Simulation summary

| formula | space group | case | measured | functional | remark | result |
|---|---|---|---|---|---|---|
| ordered Hf₀.₅Ti₀.₅NbO₄ | Pm | +1.2% uniaxial strain along [100] | - | PBEsol | - | mean atomic volume 11.6 Å³/atom |
| ordered In₀.₈Al₀.₂P₀.₈As₀.₂ | Imm2 | - | - | PBEsol | - | conduction-band effective mass 0.07 m_e |
| Li2CuBi | Fm-3m | - | - | PBE | - | E_form -0.22 eV/atom |
| Cd3MnTe4 | Pmm2 | +3% biaxial strain in the (001) plane | - | r2SCAN+rVV10 | - | mh* (harmonic average over directions) 0.295 m_e; max. atomic spin moment ms 4.416 μB |
| WTe2 | - | sheet, -0.75% biaxial strain in its plane | - | SevenNet-0 (machine-learned potential) | - | strain energy 0.888 meV atom⁻¹; average in-plane stress σ2D (+ tensile, − compressive) -0.532 N/m |
| Bi₂PbSnO₆ | R-3 | - | - | MACE-MPA-0 (machine-learned potential) | - | E_form -1.43 eV/atom |
| Cr2WMoN4 | P3m1 | +2.4% biaxial strain in the (0001) plane | - | PBE | - | ε⊥ (normal to the (0001) plane) -1.188 % |
| ordered MnS₀.₅Te₀.₅ | P-6m2 | - | - | LDA | - | net magnetization 0.00 μB/atom |
| Cd5SeTe4 | I-4 | - | - | r2SCAN | - | mh* (harmonic average over directions) 0.217 m_e |
| Ba₂HfNbO₆ | P4/mmm | +2.25% shear strain between [001] and [110] | - | MACE-MPA-0 (machine-learned potential) | - | strain energy 1.564 meV atom⁻¹; shear stress 1.531 GPa |
| CaCdF₄ | Cmmm | - | - | SevenNet-l3i5 (machine-learned potential) | - | frequency of the lowest Γ-point optical mode (negative values denote imaginary frequencies) 42.39 cm^-1 |
| ScTaO₄ | I-4m2 | +3% uniaxial strain along [100], other dimensions held | - | AM05 | - | conduction-band effective mass 0.47 m_e |
| Hf2WVO8 | Cmmm | - | - | BLYP | doubtful: it includes the strain energy of another functional's geometry | E_form -2.95 eV/atom |
| hexagonal Ge₂Bi₂Te₅ | - | - | - | HSE06@PBE | - | calculated minimum direct band gap 1.023 eV |
| cubic ZnS | - | -0.5% biaxial strain in the (001) plane | unstrained ZnS (β, F-43m): band gap = 3.6 eV (0 K) | GW (G0W0@PBEsol) | - | calculated band gap 3.34 eV |
| Sc3AlN4 | C2/m | +4.5% shear strain between [100] and [010] | - | PBE | - | calculated minimum direct band gap 1.376 eV |
| ordered Mg₀.₃₇₅Zn₀.₆₂₅O | Pm | +1% biaxial strain in the (001) plane | - | PBE | - | mean atomic volume 12.9 Å³/atom |
| ordered Ba₀.₅Ca₀.₅HfO₃ | P4mm | - | - | LDA | doubtful: it includes the strain energy of another functional's geometry | E_form -3.62 eV/atom |
| Rb₂WCl₆ | Fm-3m | at 0.5 GPa | Rb2WCl6 (Fm-3m) at ambient pressure: a = 9.957 Å (293 K, diffraction) | PBE | - | lattice constant a 10.06 Å; calculated density 3.696 g/cm³; mean nearest-neighbour distance 2.645 Å; shortest center-to-vertex distance in the Cl coordination polyhedron 2.384 Å; longest Cl–neighbour distance in the first coordination sphere 2.384 Å; ΔV/V0 -3.917 % |
| RuSbS | P21/c | +1.5% uniaxial strain along [010], other dimensions held | - | PBEsol | - | mh* (harmonic average over directions) 0.610 m_e; strain energy 3.906 meV atom⁻¹; uniaxial stress (tension positive) 4.709 GPa |
| Cd5HgSe6 | Cm | +2.4% uniaxial strain along [100] | - | Stillinger-Weber (force field) | - | strain energy 3.639 meV atom⁻¹; uniaxial stress (tension positive) 1.725 GPa |
| Sr₂InTaN₄ | C2/m | - | - | PET-MAD-S 1.6+D3(BJ) (machine-learned potential) | - | E_form -0.97 eV/atom |
| Pt₃Ni₄Ge₃Si | P3m1 | +1.6% biaxial strain in the (0001) plane | - | r2SCAN | - | lattice constant a 3.961 Å; calculated density 11.27 g/cm³; mean nearest-neighbour distance 2.426 Å; shortest center-to-vertex distance in the Ni coordination polyhedron 2.305 Å; longest Ni–neighbour distance in the first coordination sphere 2.830 Å |
| Mg₃SSe₂ | Imm2 | - | - | GLLB-SC | - | conduction-band effective mass 0.26 m_e |